r2SCAN meta-GGA predicts that Ba2SrWO6 [Fm-3m, No. 225] has a V/N of 16 Å^3/atom.
r2SCAN meta-GGA gives Ac4Pt3 [I-43d, No. 220] a V/N of 31 Å^3/atom.
r2SCAN+rVV10 gives LiNbO2 [P63/mmc] a V/N of 9 Å^3/atom. As measured, it has a volume of 9.66 Å³/atom (diffraction).
r2SCAN+rVV10 predicts that Li2BeF4 [P-1, No. 2] has a V/N of 10 Å^3/atom. Experiment gives Li2BeF4 (R-3) a volume of 10.82 Å³/atom (diffraction).
r2SCAN meta-GGA gives Na3TlF6 [P-3c1, No. 165] a V/N of 14 Å^3/atom.
r2SCAN meta-GGA predicts that RbLiHfTe3 [Pnma, No. 62] has a V/N of 33 Å^3/atom.
r2SCAN+rVV10 gives PbSnF4 [R-3m, No. 166] a V/N of 17 Å^3/atom.
r2SCAN meta-GGA predicts that LaN2 [I4/mmm, No. 139] has a V/N of 15 Å^3/atom.
r2SCAN meta-GGA predicts that LiLuPd2 [I4/mmm, No. 139] has a V/N of 17 Å^3/atom.
r2SCAN meta-GGA gives Os2O5Cl2 [I4/mmm] a V/N of 17 Å^3/atom.
r2SCAN meta-GGA predicts that Li2CaZrS4 [C2, No. 5] has a V/N of 20 Å^3/atom.
r2SCAN+rVV10 predicts that La6B2N7 [C2/m, No. 12] has a V/N of 16 Å^3/atom.
r2SCAN meta-GGA predicts that Tl2CaO2 [R-3m, No. 166] has a V/N of 20 Å^3/atom.
r2SCAN meta-GGA predicts that Y3Pd20Si6 [Fm-3m, No. 225] has a V/N of 16 Å^3/atom.
r2SCAN meta-GGA predicts that LiSc2Tc [Fm-3m, No. 225] has a V/N of 18 Å^3/atom.
r2SCAN+rVV10 gives CuTe2Br [P21/c, No. 14] a V/N of 29 Å^3/atom. In experiments on it, the volume is 28.44 Å³/atom (diffraction).
r2SCAN+rVV10 gives Na3CuI4 [I-43m, No. 217] (without spin polarization) a V/N of 30 Å^3/atom.
r2SCAN+rVV10 gives MgZn3O4 [Pmn21, No. 31] a V/N of 12 Å^3/atom.
r2SCAN+U predicts that Li5VOF5 [C2/m, No. 12] has a V/N of 9 Å^3/atom.
optB88-vdW gives WMo2Te6 [P-6m2, No. 187] a V/N of 29 Å^3/atom.
r2SCAN meta-GGA predicts that AgO2 [Pnnm, No. 58] has a V/N of 13 Å^3/atom.
r2SCAN+D4 predicts that AlOCl [Pmmn, No. 59] has a V/N of 15 Å^3/atom. When it is measured, the volume is 16.71 Å³/atom (diffraction).
r2SCAN+rVV10 gives ThSbAs [I4/mmm] a V/N of 26 Å^3/atom.
r2SCAN meta-GGA gives K3Lu2Zn5Ge5 [P-6m2, No. 187] a V/N of 24 Å^3/atom.
r2SCAN meta-GGA gives K2Cd7 [P-3m1, No. 164] a V/N of 27 Å^3/atom.
r2SCAN meta-GGA gives AlTiO3I [R-3, No. 148] a V/N of 21 Å^3/atom.
r2SCAN meta-GGA predicts that Ni2SbTe [P-6m2, No. 187] has a V/N of 18 Å^3/atom.
r2SCAN meta-GGA gives Li3DySb2 [P-3m1] a V/N of 21 Å^3/atom.
r2SCAN meta-GGA predicts that Lu2AlSi2 [Immm, No. 71] has a V/N of 19 Å^3/atom. Experiment gives it a volume of 19.07 Å³/atom (diffraction).
r2SCAN meta-GGA predicts that Li3NbS4 [P-43m, No. 215] has a V/N of 28 Å^3/atom.
r2SCAN meta-GGA gives InBr [Cmcm, No. 63] a V/N of 33 Å^3/atom. Experimentally, it has a volume of 32.67 Å³/atom (diffraction).
r2SCAN+U gives Rh2MoO6 [P42/mnm] (no spin) a V/N of 11 Å^3/atom. In the lab, Rh2MoO6 (P42/mnm) shows a volume of 10.68 Å³/atom (diffraction).